Calculated properties

Task: estimate the SevenNet-l3i5 (machine-learned potential) result for WMoN$_2$ (P$\bar{3}$m1) (-1.5% equibiaxial strain in (0001)).
Answer: volume 10.1 Å³ per atom

Q: What does PBE+SOC give for rock-salt GeSe (Fm$\bar{3}$m)?
A: The polycrystalline P-wave velocity is 4.588 km s⁻¹, the S-wave velocity of the polycrystalline material is 2.802 km s⁻¹ and the Debye temperature from elastic wave velocities is 325.2 K.

Task: estimate the r2SCAN result for SnGeSiN$_4$ (Pm) (remark: doubtful).
Answer: harmonic mean of the directional hole effective masses 1.875 mₑ

Q: What does PBEsol give for A15 Nb$_3$Al (Pm$\bar{3}$n)?
A: The volume is 17.0 Å³ per atom.

Task: estimate the PBEsol result for α-BeO (+3.6% equibiaxial strain in (0001)).
Answer: relative permittivity ε$_r$ (electronic contribution, averaged over directions) 3.142
As measured, unstrained BeO (P63mc) has an electronic permittivity of 2.95 (square of refractive index).

Task: estimate the PBE result for Zn$_8$S$_2$Se$_3$Te$_3$ (Pm) (-1.5% equibiaxial strain in (001)).
Answer: conduction-band effective mass 0.10 mₑ

Task: estimate the r2SCAN+D4 result for NaAgH$_2$O$_2$ (Pm).
Answer: DOS within ~0.2 eV of E$_F$ 0.019 states/eV per atom

Task: estimate the PBEsol result for Mn2CoNi (P2/m) (+1.2% biaxial strain in the (001) plane).
Answer: volume 10.4 Å³ per atom

Task: estimate the PBE+D3(BJ) result for Sn$_2$PtS$_5$Se (Cm) (+1% equibiaxial strain in (100)).
Answer: volume 21.8 Å³ per atom

Task: estimate the PBEsol result for Sc$_2$CO (P$\bar{6}$m2).
Answer: ρ 3.557 g/cm3, nearest-neighbor distance averaged over all atoms 2.177 Å, lattice parameter a 3.771 Å, lattice constant c 4.470 Å and ⟨d$_{NN}$⟩ (Sc site, 5-fold coordination) 2.200 Å

Q: What does PBEsol give for In$_2$SiF$_6$ (Fm$\bar{3}$m)?
A: The conduction-band effective mass is 0.51 mₑ.

Task: estimate the r2SCAN result for a two-dimensional crystal of FeSe (uniaxial strain ε$_{xx}$ = +2%, x ∥ shortest lattice vector) (remark: doubtful).
Answer: theoretical band gap 0.00 eV

Q: What does PBEsol give for Pd5TlAs (P4/mmm)?
A: The volume is 16.1 Å³ per atom.

Q: What does r2SCAN+D3(BJ) give for InI (Cmcm)?
A: The conduction-band effective mass is 0.25 mₑ.

Task: estimate the SevenNet-0 (machine-learned potential) result for GeSi3 (P3m1) (+2% biaxial strain in the (10-10) plane).
Answer: min. optical phonon freq. at Γ (imag. as negative) 115.7 cm-1

Q: What does PBEsol give for In$_6$Te (R$\bar{3}$m)?
A: The formation energy from the elements is 0.11 eV per atom.

Q: What does r2SCAN give for Sr$_2$ZrTiO$_6$ (Amm2) (remark: doubtful)?
A: The conduction-band effective mass is 3.16 mₑ.

Q: What does optB86b-vdW+U give for CrAsO$_4$ (I$\bar{4}$)?
A: The net magnetization is 0.50 μB per atom.

Q: What does SevenNet-l3i5 (machine-learned potential) give for HfZr$_2$O$_6$ (P$\bar{3}$m1)?
A: The formation energy from the elements is -3.34 eV per atom.

Q: What does HSE06@PBE give for CdZnS2 (P3m1)?
A: The theoretical minimum direct band gap is 2.452 eV.

Task: estimate the r2SCAN result for In$_4$AlP$_2$Sb$_3$ (Imm2) (-0.5% equibiaxial strain in (001)).
Answer: theoretical minimum direct band gap 0.344 eV

Q: What does PBEsol give for Mg2AsI (R3m) (+1.5% biaxial strain in the (0001) plane)?
A: The volume is 31.8 Å³ per atom.

Q: What does PBE give for DyNi4B (P6/mmm)?
A: The volume is 12.3 Å³ per atom.

Task: estimate the LDA result for InAl$_2$Sb$_3$ (P3m1).
Answer: theoretical minimum direct band gap 0.337 eV

Q: What does PBEsol give for a two-dimensional crystal of PtSe$_2$ (uniaxial strain of +2.4% in the sheet plane, transverse to the shortest primitive vector)?
A: The conduction-band effective mass is 0.28 mₑ.

Q: What does PET-OMat-S (machine-learned potential) give for Ru$_2$Ir (C2/c)?
A: The volume is 14.0 Å³ per atom.

Task: estimate the SevenNet-l3i5+D3(BJ) (machine-learned potential) result for LiYF$_2$I$_2$ (R3m).
Answer: volume 24.2 Å³ per atom

Q: What does Stillinger-Weber (force field) give for Zn$_6$S$_3$SeTe$_2$ (P3m1)?
A: The min. optical phonon freq. at Γ (imag. as negative) is 37.22 cm-1.

Q: What does PBE+D3(BJ) give for W$_4$Se$_7$Te (P3m1) (+3% equibiaxial strain in (0001))?
A: The lattice parameter a is 3.406 Å, the lattice constant c is 25.53 Å, the ρ is 9.166 g/cm3, the nearest-neighbor distance averaged over all atoms is 2.573 Å, the shortest W–neighbor distance in the first coordination shell is 2.552 Å and the longest center-to-vertex distance in the W coordination polyhedron is 2.718 Å.

Task: estimate the GFN1-xTB (tight binding) result for wurtzite GaN (P6$_3$mc) (remark: without LO-TO splitting).
Answer: maximum zone-center phonon frequency (no LO-TO splitting) 461 cm-1
Measurements on it find a highest zone-centre phonon of 692 cm⁻¹ (300 K, inelastic x-ray scattering).

Task: estimate the PBEsol result for PbSiGe2 (P-4m2) (on the lattice of SnSiGe2).
Answer: nearest-neighbor distance averaged over all atoms 2.473 Å and ⟨d$_{NN}$⟩ (Pb site, 4-fold coordination) 2.635 Å

Q: What does LDA give for In$_5$AlN$_6$ (P$\bar{4}$m2) (+1.5% equibiaxial strain in (001))?
A: The volume is 14.5 Å³ per atom.